Computed values

Q: What does GGA-PBEsol give for TaNb2Mo5 (No. 139) (-1% (001) biaxial strain)?
A: The electronic density of states near the Fermi level (within about 0.2 eV) is 0.532 states/eV per atom, the strain energy per atom is 4.622 meV per atom and the average in-plane stress (tensile positive) is -4.733 GPa.

Q: What does GGA-PBEsol give for ordered K0.5Na0.5TlI2 (No. 10)?
A: The electron band mass is 0.35 m₀.

Task: estimate the GGA-PBEsol result for zinc-blende GaAs (F-43m) (remark: without LO-TO splitting).
Answer: ω_max(Γ) 264 1/cm
Experiment gives it a highest zone-centre phonon of 267.5 cm⁻¹ (zone-centre TO phonon).

Task: estimate the HISS result for paramontroseite vanadium dioxide (No. 62) (+2% biaxial strain in (001), no Poisson relaxation).
Answer: largest single-site spin moment (m_max) 0.888 Bohr magnetons, strain energy per atom 11.80 meV per atom and average in-plane stress (tensile positive) 8.890 GPa